Computed values

At the r2SCAN+D4 level, C6H4N2O in P21/c (at 1 GPa) shows a volume of 10 Å3/atom. Measurements on C6H4N2O (P21/c) at ambient pressure find a volume of 10.66 Å³/atom (295 K, diffraction).
According to SevenNet-0 (machine-learned potential), Ba4Pb3O10 in I4/mmm has a volume of 17 Å3/atom.
According to r2SCAN+D3(BJ), ZrSnSe4 in P2/m has a volume of 26 Å3/atom.
At the rVV10 level, C₂H₇ClN₄O₄S in No. 2 shows a volume of 10 Å3/atom. In the lab, it shows a volume of 11.04 Å³/atom (295 K, diffraction).
At the DFT-LDA level, C12H16Cl4N2O6Pt in P-1 shows a volume of 10 Å3/atom. In experiments on it, the volume is 11.36 Å³/atom (173 K, diffraction).
According to AM05, the Sc-Cu compound Sc₂Cu in No. 139 has a volume of 19 Å3/atom.
According to GGA-PBEsol, the strontium lead hydride Sr₃PbH₂ in No. 63 has a volume of 27 Å3/atom.
According to GGA-PBEsol, the Mn-Nb-Hg compound Mn₃NbHg₈ in No. 156 (at 10 GPa) has a volume of 19 Å3/atom.
At the PET-MAD-S 1.6 (machine-learned potential) level, K₂HfClBr₅ in No. 107 shows a volume of 32 Å3/atom.
At the GGA-PBEsol level, In4SbSe3 in I4/mmm (+0.5% biaxial strain in the (001) plane) shows a volume of 25 Å3/atom.
At the EAM (force field) level, the Fe-Co-Pt compound FeCoPt₄ in No. 11 shows a volume of 14 Å3/atom.
According to GGA-PBEsol, the W-Ti-Al compound WTi₂Al₃ in No. 38 (-2.4% uniaxial strain along [001]) has a volume of 15 Å3/atom.
According to HSE06+D3(BJ), C8H12O4 in P-1 has a volume of 8 Å3/atom. In the lab, C8H12O4 (P-1) shows a volume of 8.83 Å³/atom (296 K, diffraction).
According to GFN1-xTB (tight binding), the tin silicide SnSi₂ in No. 191 (remark: doubtful: it relaxed to a cell whose proportions differ from the given one's by over 8%) has a volume of 17 Å3/atom.
At the r²SCAN level, the titanium palladium nickel silicide Ti₂PdNiSi₄ in No. 6 shows a volume of 14 Å3/atom.
At the r2SCAN+D3(BJ)-ATM level, C₈H₆F₃NO in No. 2 (at 1.5 GPa) shows a volume of 9 Å3/atom. As measured, C8H6F3NO (P-1) at ambient pressure has a volume of 10.30 Å³/atom (150 K, diffraction).
According to Stillinger-Weber (force field), Zn₂SeTe in No. 160 (R3m order with 50% unlike pairs) has a volume of 26 Å3/atom.
According to r²SCAN, RhAgP₂O₈ in No. 12 (+3% biaxial strain in the (001) plane) has a volume of 12 Å3/atom.
According to optPBE-vdW, the Ni-Cu-Zn compound NiCu₆Zn in No. 123 (-0.75% biaxial strain in the (001) plane) has a volume of 12 Å3/atom.
According to r²SCAN, the Au-Cu-Sn compound Au₂CuSn₄ in No. 12 (+3% biaxial strain in the (010) plane) has a volume of 23 Å3/atom.
According to PET-MAD-S 1.6 (machine-learned potential), the Nb-Ru-Ga compound Nb₃Ru₃Ga₂ in No. 160 has a volume of 15 Å3/atom.
According to PET-OMat-S+D3(BJ) (machine-learned potential), H₃Se₂ in No. 1 has a volume of 17 Å3/atom.
According to PET-OMat-S (machine-learned potential), the Ta-V-Co compound Ta₅VCo₁₀ in No. 71 has a volume of 13 Å3/atom.
At the r²SCAN level, the U-Rh-Ga compound URh₂Ga₂ in No. 69 shows a volume of 18 Å3/atom.